| crystal | space group | system | experimental value | functional | remark | result |
|---|---|---|---|---|---|---|
| BCuHg2S4 | I-4, No. 82 | - | - | DFT (r2SCAN) | - | calculated largest E_g near the Fermi energy 0.437 eV; calculated gap between the highest occupied and lowest unoccupied levels 0.437 eV |
| AlHfLiPt | F-43m, No. 216 | - | - | hybrid DFT (HSE06) | - | calculated largest E_g near the Fermi energy 1.796 eV; calculated gap between the highest occupied and lowest unoccupied levels 1.796 eV |
| HP-clinoenstatite MgO3Si | - | bismuth incorporated on the silicon sublattice (Bi_Si), 1 in 8 | undoped MgO3Si (enstatite, Pbca): band gap = 8.8 eV (300 K, normal-incidence specular reflectance) | hybrid DFT (HSE06) | - | calculated largest E_g near the Fermi energy 3.134 eV; calculated gap between the highest occupied and lowest unoccupied levels 1.562 eV; total spin magnetic moment of the cell 1 Bohr magnetons; max. atomic spin moment m_s 0.243 Bohr magnetons |
| O1-NiO2 | - | arsenic incorporated on the oxygen sublattice (As_O), 1 in 18 | - | r2SCAN+D3(BJ) | doubtful: a missing or small moment may come from starting with too little spin, or none | calculated largest E_g near the Fermi energy 0.409 eV; calculated gap between the highest occupied and lowest unoccupied levels 0.000 eV |
| BMg3N3 | P4/mmm, No. 123 | rhenium incorporated on the magnesium sublattice (Re_Mg) (4-fold site), 1 in 24 | - | DFT (r2SCAN) | doubtful: the moment doesn't fit the electron count, so bands are partly filled on this k-mesh | calculated largest E_g near the Fermi energy 0.645 eV; calculated gap between the highest occupied and lowest unoccupied levels 0.000 eV |
| rhombohedral AlLaO3 | R-3c, No. 167 | - | band gap = 5.6 eV (single crystal, optical measurement) | hybrid DFT (HSE06) | - | calculated largest E_g near the Fermi energy 5.309 eV; calculated gap between the highest occupied and lowest unoccupied levels 5.309 eV |
| SrFeO2Cl | C2/m | - | - | LDA+U | not the ground state | calculated largest E_g near the Fermi energy 1.306 eV; calculated gap between the highest occupied and lowest unoccupied levels 1.306 eV |
| GeSb2Te4 | R3m, No. 160 | titanium incorporated on the antimony sublattice (Ti_Sb) (site 1 of 2), 1 in 8 | - | hybrid DFT (HSE06) | - | calculated largest E_g near the Fermi energy 0.281 eV; calculated gap between the highest occupied and lowest unoccupied levels 0.281 eV; total spin magnetic moment of the cell 1 Bohr magnetons; max. atomic spin moment m_s 0.983 Bohr magnetons |
| Ca4MgSe5 | R-3m, No. 166 | neutral selenium self-interstitial (Se_i), 40-atom cell | - | hybrid DFT (HSE06) | - | calculated largest E_g near the Fermi energy 1.985 eV; calculated gap between the highest occupied and lowest unoccupied levels 1.985 eV |
| Ag2O3 | Fdd2 | In substituting for Ag, 12.5% In | - | DD-PBE0 | - | calculated largest E_g near the Fermi energy 1.041 eV; calculated gap between the highest occupied and lowest unoccupied levels 1.041 eV |
| BeSe4Zn3 | I-42m, No. 121 | gallium incorporated on the beryllium sublattice (Ga_Be), 1 in 4 | - | hybrid DFT (HSE06) | - | calculated largest E_g near the Fermi energy 2.269 eV; calculated gap between the highest occupied and lowest unoccupied levels 0.000 eV |
| As5In6Sb | C2, No. 5 | - | - | r2SCAN0 | - | calculated largest E_g near the Fermi energy 1.220 eV; calculated gap between the highest occupied and lowest unoccupied levels 1.220 eV |
| Cd2MgSe3 | P1, No. 1 | chlorine incorporated on the selenium sublattice (Cl_Se) (site 1 of 6), 1 in 12 | - | hybrid DFT (HSE06) | - | calculated largest E_g near the Fermi energy 1.725 eV; calculated gap between the highest occupied and lowest unoccupied levels 0.000 eV |
| ErO8P2Rb3 | P-3m1, No. 164 | cesium incorporated on the rubidium sublattice (Cs_Rb) (12-fold site), 16.7% Cs | - | hybrid DFT (HSE06) | doubtful | calculated largest E_g near the Fermi energy 4.934 eV |
| Al5P2Sb3 | Imm2 | - | - | DFT-LDA | - | calculated largest E_g near the Fermi energy 0.433 eV; calculated gap between the highest occupied and lowest unoccupied levels 0.433 eV |
| AsNa2Tl | P21/m, No. 11 | - | - | hybrid DFT (HSE06) | - | calculated largest E_g near the Fermi energy 0.548 eV; calculated gap between the highest occupied and lowest unoccupied levels 0.548 eV |
| CdAl4Sb4S | R3m | Se substituting for Sb (site 3 of 4), 1 in 16 | - | MGGAC | doubtful: the moment doesn't fit the electron count, so bands are partly filled on this k-mesh | calculated largest E_g near the Fermi energy 1.188 eV; calculated gap between the highest occupied and lowest unoccupied levels 0.000 eV |
| wurtzite MgSe | - | sulfur incorporated on the selenium sublattice (S_Se), 2.78% S | undoped MgSe (zincblende, F-43m): band gap = 4.0 eV | hybrid DFT (HSE06) | - | calculated largest E_g near the Fermi energy 3.628 eV; calculated gap between the highest occupied and lowest unoccupied levels 3.628 eV |
| ordered Hg0.25Zn0.75S | P-43m, No. 215 | cadmium incorporated on the mercury sublattice (Cd_Hg), 1 in 4 | - | SG4 | - | calculated largest E_g near the Fermi energy 1.416 eV; calculated gap between the highest occupied and lowest unoccupied levels 1.416 eV |
| P3RbZn4 | R-3m, No. 166 | silicon incorporated on the phosphorus sublattice (Si_P) (4-fold site), 1 in 12 | - | hybrid DFT (HSE06) | doubtful | calculated largest E_g near the Fermi energy 0.662 eV; total spin magnetic moment of the cell 0.000 Bohr magnetons; max. atomic spin moment m_s 0.000 Bohr magnetons |
| Ba2PdSe | R-3m, No. 166 | neutral palladium on the selenium site (Pd_Se), 28-atom cell | - | hybrid DFT (HSE06) | - | calculated largest E_g near the Fermi energy 1.094 eV; calculated gap between the highest occupied and lowest unoccupied levels 1.094 eV |
| F2NP | Cmc21, No. 36 | antimony incorporated on the phosphorus sublattice (Sb_P), 1 in 8 | - | DFT-LDA | - | calculated largest E_g near the Fermi energy 3.102 eV; calculated gap between the highest occupied and lowest unoccupied levels 3.102 eV |
| ordered Mg0.5Hg0.25Zn0.25S | P3m1, No. 156 | neutral vacant sulfur site (Va_S) (next to 1 Hg and 3 Zn), 32-atom cell | - | DFT (PBEsol) | - | calculated largest E_g near the Fermi energy 1.253 eV; calculated gap between the highest occupied and lowest unoccupied levels 1.253 eV |
| ordered GaP0.25As0.375Sb0.375 | Pm, No. 6 | - | - | hybrid DFT (HSE06) | - | calculated largest E_g near the Fermi energy 0.358 eV; calculated gap between the highest occupied and lowest unoccupied levels 0.358 eV |